C6H10Cl6O2 (P21/c): theory against experiment

### Volume
| source | value | notes |
|---|---|---|
| expt. | 13.82 Å³/atom | 200 K, diffraction |
| r2SCAN+rVV10 | 12.73 Å³/atom | calculated |